DFT (LDA) predicts that ZnZr2 (I4/mmm, no. 139) (remark: without LO-TO splitting) has a highest optical phonon frequency at Γ of 190 cm-1.

DFT-PBEsol predicts that corundum-type In2O3 (R-3c) (remark: doubtful: it includes the strain energy of another functional's geometry) has a formation enthalpy of -1.62 eV/atom. As measured, it has a formation enthalpy of -925.92 kJ/mol, or -1.9193 eV/atom (α, 298 K).

DFT-PBEsol predicts that KN3 (P4/mmm, no. 123) has a stiffness matrix element C44 of 0.03 GPa.

DFT-PBE predicts that CCo3Sc (Pm-3m, no. 221) has an atomic volume of 11.0 A^3/atom.

DFT-PBEsol predicts that a sheet of H2CdO2 (-1% biaxial strain in its plane) has a calculated bandgap energy of 2.20 eV.

MACE-MPA-0 (machine-learned potential) predicts that N2TaTi (Pmm2, no. 25) has an atomic volume of 10.3 A^3/atom.

DFT-PBE predicts that a two-dimensional (2D) nanosheet of GePbSnTe4 (+0.8% biaxial strain in its plane) (remark: doubtful) has a work function of 5.11 eV.

DFT-PBE gives NiSi2Zr (Pmn21, no. 31) a density of states N(E) averaged over approximately EF ± 0.2 eV of 0.283 states/eV per atom.

DFT-r2SCAN gives Pt2Pd2GeSi3 (Pm) (+1.5% shear strain between [100] and [010]) an average nearest-neighbor distance of 2.437 Å, a shortest Pd nearest-neighbour distance of 2.431 Å and a distance from palladium to the furthest atom in its first coordination sphere of 2.993 Å.

DFT (LDA) gives Cl3FeRb (P63/mmc, no. 194) (+2% biaxial strain in the (0001) plane, other dimensions held) a density of states N(E) averaged over approximately EF ± 0.2 eV of 1.163 states/eV per atom, a spin polarisation near the Fermi level of -100 % and a highest spin moment of any atom of 3.420 Bohr magnetons. Experimentally, unstrained Cl3FeRb (P63/mmc) has an ordered moment of 2 μB (for Fe, 1.6 K, neutron powder diffraction).

optB88-vdW predicts that pyrite-type O2Sn (at 8 GPa) (remark: doubtful) has a hole eff. mass (directional harmonic avg.) of 2.950 m_0.

PET-MAD-S 1.6 (machine-learned potential) predicts that ordered Ga0.8Al0.2Sb (I-4, no. 82) has an atomic volume of 29.0 A^3/atom.